With DFT-r2SCAN, we obtain for Mn5Ni7Cu4Ge4 in C2 a magnetization M of 1.08 μB/atom.
Calculations on MnVO4 in I41md with DFT-r2SCAN yield a ρ_calc of 4.94 g/cc, a decomposition energy (negative if stable) of 16 meV atom⁻¹, an atomisation energy per atom of 5.54 eV atom⁻¹ and a DOS at the Fermi level of 0.02 per eV per atom.
With DFT-HSE06, we obtain for Ba2CuTa3O10 in P4/mmm a computed band gap of 1.33 eV.
With r2SCAN+U, we obtain for Ba2CoTaO6 in P4/mbm a formation energy of -2.84 eV atom⁻¹.
Calculations on Cs3VS4 in I-43m with DFT-PBE yield a cell volume per atom of 37.2 Å3/atom. When Cs3VS4 (Pnma) is measured, the volume is 33.38 Å³/atom (153 K, diffraction).
Calculations on Ac2ZnZrO6 in R-3 with DFT-HSE06 yield a magnetization M of 0.00 μB/atom.
Calculations on KCoP in P4/nmm with DFT-r2SCAN yield a formation energy of -0.50 eV atom⁻¹.
Calculations on TaFe3 in Fm-3m with DFT-r2SCAN yield a cell volume per atom of 12.9 Å3/atom.
With DFT-r2SCAN, we obtain for BeGaAsTe in R3m a ρ_calc of 5.14 g/cc, a decomposition energy (negative if stable) of 13 meV atom⁻¹ and an atomisation energy per atom of 3.39 eV atom⁻¹.
With DFT-r2SCAN, we obtain for CrSeI in F-43m a max. atomic moment of 3.01 μB, a μ_0M of 0.42 T and an energy change from FM to the most stable non-FM ordering of 4 meV per magnetic atom.
Calculations on La2Ni5C3 in P4/mbm (treated as non-magnetic) with DFT-r2SCAN yield a ρ_calc of 7.32 g/cc, an atomisation energy per atom of 5.72 eV atom⁻¹ and a DOS at the Fermi level of 0.23 per eV per atom.
With DFT-r2SCAN, we obtain for Nb4MnB5 in Cmcm (remark: the magnetic order is undecided) a magnetization M of 0.24 μB/atom.